Calculated properties

## rock salt NbC in Fm-3m
PBE results
N(E) within ~0.4 eV of E_F: 0.358 states/eV per atom

## zinc blende ZnS in F-43m
PBEsol results
modulus of rigidity (Hill average): 34.95 GPa
Young's modulus E in the Hill approximation: 91.39 GPa
stiffness matrix element C11: 107.2 GPa
stiffness matrix element C12: 64.95 GPa
stiffness matrix element C44: 48.98 GPa
experiment: shear modulus 31.5 GPa (295 K, Voigt-Reuss-Hill average of measured elastic constants), Young's modulus 75 GPa (zincblende), C11 104 GPa (cubic, single crystal), C12 65 GPa (sphalerite, single crystal, 298 K), C44 44.6 GPa (cubic)